Crystal, Space group, System, Theory, Remark, Result, experiment
Hg1 Mg4 S5, R3m, -, Boltzmann equation in the hybrid HSE06, -, "ratio of coherences' conductivity κ_C to total lattice thermal conductivity at 300 K (Boltzmann equation, HSE06) 2.11 %; lattice thermal conductivity anisotropy ratio κ_max/κ_min at 300 K (BTE, HSE06) 6.78; lowest principal lattice thermal conductivity (LTC) at 300 K from an HSE06 phonon BTE calculation 1.63 W/mK; average fractional linewidth Γ/ω at T = 300 K from the HSE06 phonon BTE 1.73 %; average lattice thermal conductivity at 300 K from the Boltzmann transport equation (HSE06) 7.90 W/mK; average lattice thermal conductivity at 300 K for a grain size of 50 nm (HSE06) 5 W/mK", -
TlAgAlOF5, Imma, -, r²SCAN+rVV10, -, heat of formation -2.44 eV per atom, -
BeB2O4, Pmn21, -, DFT (r2SCAN), -, shear modulus G 156 GPa; Young modulus 377 GPa, -
Zn2SbAs, Pca21, -, r²SCAN+rVV10, -, total magnetic moment per atom 0.00 μ_B/atom, -
wurtzite boron bismuthide, -, -, r²SCAN+rVV10, -, mean atomic volume 20.4 Å³ per atom, -
Mg8CuAg7Sb8, C2, (001) surface, r²SCAN+rVV10, -, E_surf 0.66 J m-2, -
B1 Be1 Ga1 O4 (11-20) surface, R-3, -, DFT (r2SCAN), -, E_surf 0.98 J m-2, -
Ac1 La1 O2 Te1, I4mm, -, DD-r²SCANH with spin-orbit coupling, -, DD-r2SCANH minimum direct gap minus fundamental gap 0.10 eV, -
Mo2 Os1 Te4, P-1, temperature: 300, r²SCAN+rVV10, -, κ_L along c at 300 K (r2SCAN-BTE) 7.68 W/mK, -
NaYTiNbO6, P21, -, r²SCAN+rVV10, the magnetic order is undecided, total magnetic moment per atom 0.10 μ_B/atom, -
Li3MgHf8Zr4N16, P4/mmm, -, DFT (r2SCAN), -, compression modulus 240 GPa, -
Cu6Ge2HI6Br, P3m1, -, HSE06+D3, -, heat of formation -0.20 eV per atom, -
Al2 Ba1 O12 Sr1 Ti2 Y2, Cm, -, DFT (r2SCAN), -, total magnetic moment per atom 0.00 μ_B/atom, -
Ag1 In1 Sb4 Si2, I-42m, -, r²SCAN+rVV10, -, mean atomic volume 29.7 Å³ per atom, -
Cu2 O4 W1, R-3, -, DFT (r2SCAN), -, mean atomic volume 13.7 Å³ per atom, Cu2 O4 W1 (P1): volume 12.58 Å³/atom (diffraction)
Ga2 Po1 Si1, I-42d, -, r²SCAN+rVV10, -, total magnetic moment per atom 0.00 μ_B/atom, -
As1 Mg1 Pd1, I4/mmm, -, r²SCAN with the coupling to phonons, -, r2SCAN Sommerfeld coefficient 2.01 mJ/(mol K²), -
CrRuB4, Pmma, -, SCAN, -, heat of formation -0.29 eV per atom, -
C4 Ta1 Ti2 W1, R-3m, -, DFT (r2SCAN), -, crystallographic density D_x 10.14 g/cm3; energy above the convex hull of competing phases 67 meV/atom; energy of cohesion 7.66 eV per atom; density of states at the Fermi level 0.33 per eV per atom, -
Ba2BiAlTe3Se2, Pnma, pair: Se Te, a learned potential, -, "lowest two-atom swap energy from a machine-learned potential (MLIP-relaxed cells, no DFT relaxation) -0.03 eV; ΔE of the lowest-energy other atomic arrangement vs. the reference crystal by machine-learning force field (minimal cells, or any cell if clearly more stable than the reference, MLFF-relaxed and not DFT-relaxed) -1 meV/atom", -
B1 Be2 Li1 O4, Pc, -, r²SCANh, -, heat of formation -2.75 eV per atom, -
Bi2 Ca1 Mg2 Sn2 Y1, P4mm, -, DFT (r2SCAN), -, mean atomic volume 27.8 Å³ per atom, -
Er2 Hf1 S5 (10-1) surface, C2/m, -, r²SCAN+rVV10, -, E_surf 0.74 J m-2, -
Ba6Sn2NBr, P21/c, -, HSEsol, -, heat of formation -0.97 eV per atom, -
Y7ZrW4N16, P-1, -, DFT (r2SCAN), -, largest local moment 0.16 μ_B; saturation magnetisation μ_0M_s 0.00 T; energy advantage of parallel spin alignment over the best alternative arrangement -12.6 meV per magnetic atom, -
C3 Cl7 F1 Hf4 V3, P3m1, -, DFT (r2SCAN), -, flat-surface solar absorptance 72 %; daylight transmittance at a film thickness of 200 nm 5 %; plasmonic quality factor −ε_1/ε_2 at 555 nm 0.00; power reflection coefficient at 555 nm 16 %, -
As3 Li3 Mg2 Zn1, Imm2, -, DFT (r2SCAN), -, ion-clamped dielectric constant (r²SCAN) 7.83, -
As4 Co4 Mn3, P-43m, -, "a learned potential, Reuss's bound at 300 K, on a structure that the potential relaxed and DFT didn't", -, Reuss-averaged bulk modulus B_R at 300 K (ML potential) 101.8 GPa, -
B6 Ru1 Y2 (041) surface, Pbam, -, DFT (r2SCAN), -, work function Φ 3.75 eV, -
Cd4Se3S, Pmn21, -, HSEsol, -, total magnetic moment per atom 0.00 μ_B/atom, -
Ag1 Bi1 O2, R-3m, -, HSE06 with spin-orbit coupling, -, HSE06 spin splitting at the conduction band minimum 0.000 meV; energy gap E_g from the HSE06 hybrid functional with spin–orbit interaction 1.46 eV; spin splitting at the top of the valence band with the HSE06 hybrid functional 0.000 meV; HSE06 k-linear spin-splitting coefficient at the VBM 0.00 eV Å; CBM k-linear spin-splitting strength (HSE06+SOC) 0.00 eV Å; direct–fundamental bandgap difference ΔE_g in HSE06 with SOC 1.41 eV, -
Ga6 Mg5 O14, P-1, -, DFT (r2SCAN), -, mean atomic volume 10.0 Å³ per atom, -